First-principles data

Crystal  Space group  System  Functional  Result  observed
AgH6IrLi2  P-3m1, No. 164  +1% biaxial strain in the (0001) plane, other dimensions held  HSE06  computed direct band gap 3.871 eV  -
ZrTeSe4  C2/m  +1.5% biaxial strain in the (100) plane  GW (G0W0@r2SCAN)  computed direct band gap 0.990 eV  -
NaRbLa2O4  P-6m2  -  OFR2  computed direct band gap 3.890 eV  -
InNb2Rh2Sb  I-42d, No. 122  -  PBEsol  computed direct band gap 0.274 eV  -
Cd2S5TeZn4  P3, No. 143  -4.5% biaxial strain in the (0001) plane, other dimensions held  LDA  computed direct band gap 1.778 eV  -
Zn5HgSe3Te3  P3m1  +4.5% shear strain between [11-20] and [1-100]  B3LYP  computed direct band gap 1.326 eV  -
KTaO3  Pm-3m  -  HSE06  computed direct band gap 4.236 eV; Voigt–Reuss–Hill shear modulus 136.9 GPa; Hill-averaged Young's modulus 338.1 GPa; single-crystal elastic constant C11 466.2 GPa; single-crystal elastic constant C12 85.14 GPa; single-crystal elastic constant C44 109.5 GPa  smallest direct gap = 4.35 eV (single crystal, spectroscopic ellipsometry), shear modulus = 124 GPa, Young's modulus = 316 GPa, C11 = 393.6 GPa, C12 = 102.7 GPa (cubic perovskite, single crystal, Brillouin scattering), C44 = 107.1 GPa
Pb7SSe5Te  R3m, No. 160  +1.5% uniaxial strain along [0001]  optPBE-vdW  computed direct band gap 0.518 eV  -
cubic titanium(IV) sulfide  Fd-3m, No. 227  -0.8% uniaxial strain along [001]  ωB97X  computed direct band gap 4.232 eV  -
AgInSe4Si  I-4, No. 82  -  PBE0  computed direct band gap 3.010 eV  -
Ba2PbTe3  P-3m1  -2% biaxial strain in the (0001) plane  HSE06  computed direct band gap 2.453 eV; hole conductivity effective mass (directional harmonic mean) 0.609 m_e; ΔE vs. the undeformed cell 5.253 meV/atom; mean in-plane normal stress in the tension-positive convention -1.000 GPa  -
BeCdMg3SeTe4  Cm, No. 8  -  DD-RSH-CAM  computed direct band gap 2.776 eV  -